Calculations on AlScO₃ perovskite in Pnma with DFT-HSE06 yield a unit-cell parameter a of 5.213 Å, a lattice parameter b of 7.205 Å and a unit-cell parameter c of 4.924 Å. In the lab, it shows a = 5.232, b = 7.205, c = 4.937 Å (283 K, diffraction, on the paper's own axes).
With DFT-PBEsol, we obtain for monoclinic Li₂CO₃ a unit-cell parameter a of 8.328 Å, a lattice parameter b of 4.980 Å, a unit-cell parameter c of 6.166 Å and a β of 114.32 °. Measurements on it find a = 8.361, b = 4.977, c = 6.196 Å (298 K, neutron powder diffraction, on the paper's own axes).
With DFT-r2SCAN, we obtain for Sr2CdGe2OS6 in P-421m a unit-cell parameter a of 9.665 Å and a unit-cell parameter c of 6.240 Å. In the lab, Sr2CdGe2OS6 (P-421m) shows a = 9.608 Å (tetragonal).
With rev-vdW-DF2, we obtain for B2 AlRh a unit-cell parameter a of 2.988 Å. In experiments on it, a = 2.98 Å (CsCl type).
Calculations on La5Si3 in I4/mcm with DFT-PBE yield a unit-cell parameter a of 8.014 Å and a unit-cell parameter c of 13.914 Å. Measurements on it find a = 7.976, c = 14.107 Å (diffraction).
Calculations on FeOCl in Pmmn with DFT (LDA) yield a unit-cell parameter a of 3.073 Å, a lattice parameter b of 3.634 Å and a unit-cell parameter c of 7.107 Å. In experiments on it, a = 3.302, b = 3.78, c = 7.917 Å (diffraction, on the paper's own axes).
Calculations on CsCl-type AlNi with vdW-DF3-opt2 yield a unit-cell parameter a of 2.876 Å. In the lab, it shows a = 2.887 Å (298 K).
With vdW-DF3-opt2, we obtain for SnVRh₂ in I4/mmm a unit-cell parameter a of 4.045 Å and a unit-cell parameter c of 7.365 Å. Experimentally, SnVRh2 (I4/mmm) has a = 4.062, c = 7.291 Å (diffraction).
Calculations on LiCuVO4 in Imma with B3LYP yield a unit-cell parameter a of 5.629 Å, a lattice parameter b of 5.735 Å and a unit-cell parameter c of 9.351 Å. When it is measured, a = 5.645, b = 5.8, c = 8.747 Å (X-ray diffraction, on the paper's own axes).
With PBE0, we obtain for ZB GaAs a unit-cell parameter a of 5.676 Å. In the lab, it shows a = 5.65 Å (zincblende, 298 K).
With r²SCAN0, we obtain for rhombohedral perovskite CsGeCl₃ a unit-cell parameter a of 7.772 Å and a unit-cell parameter c of 9.402 Å.
With r²SCAN+rVV10, we obtain for Co₂B in I4/mcm a unit-cell parameter a of 4.911 Å and a unit-cell parameter c of 4.247 Å. Experimentally, Co2B (I4/mcm) has a = 5.02, c = 4.22 Å (tetragonal CuAl2-type).